Computed values

1. cubic AlCsO2 (space group Fd-3m): PBE volume 17.3 Å³/atom; vs observed: volume = 16.60 Å³/atom (diffraction)
2. rhombohedral Ga2In2As3Sb (space group R3m), -1.5% uniaxial strain along [0001]: SevenNet-l3i5 (machine-learned potential) volume 28.2 Å³/atom